| Formula | Symmetry | Case | lab value | Functional | Remark | Volume [Å³ per atom] |
|---|---|---|---|---|---|---|
| Sr3GeS | P3m1 | +1% biaxial strain in the (0001) plane | - | DFT (PBEsol) | - | 34.6 |
| half-Heusler HfNiSn | F-43m | - | volume 18.77 Å³/atom (diffraction) | DFT (LDA) | - | 18.0 |
| ordered Sn0.5Si0.25Ge0.25O2 | Pmmm, No. 47 | +0.5% strain applied along the [100] axis | - | rigid-ion Morse (force field) | - | 10.4 |
| cubic perovskite SrNbO3 | Pm-3m | -1.5% uniaxial strain along [110] | unstrained SrNbO3 (Pnma): volume 13.07 Å³/atom (diffraction) | DFT (PBE) | - | 13.3 |
| rock-salt TaC | Fm-3m | at 2.5 GPa | TaC (Fm-3m) at ambient pressure: volume 11.04 Å³/atom (diffraction) | DFT (PBE) | - | 11.1 |
| TlInSe3 | R3m | - | - | DFT (LDA) | - | 24.2 |
| rock-salt ScAs | Fm-3m | - | volume 20.39 Å³/atom (diffraction) | DFT (PBE) | - | 20.6 |
| TaRu3 | Pm-3m | - | - | DFT (PBE) | - | 14.8 |
| B5P3As2 | R3m | +1.5% uniaxial strain along [0001] | - | DFT (LDA) | - | 12.2 |
| InGaBSb3 | Cm, No. 8 | +2% strain applied along the [010] axis | - | PET-OMat-S (machine-learned potential) | - | 27.8 |
| MgCuO2 | P4mm | - | - | DFT (LDA) | doubtful | 9.9 |
| TiMo | Cmmm | - | - | optB88-vdW | - | 15.9 |
| Sn3ZnS2Se2 | I4/mmm | - | - | PET-MAD-S 1.6 (machine-learned potential) | - | 24.0 |
| ordered In0.5Ga0.5N | P3m1, No. 156 | - | - | vdW-DF-C09 | - | 13.8 |
| Ta3W2Cr3N4 | P4mm, No. 99 | - | - | DFT (PBE) | - | 11.4 |
| ordered Hf1.5Zr1.5O | C2, No. 5 | - | - | SevenNet-l3i5 (machine-learned potential) | - | 17.9 |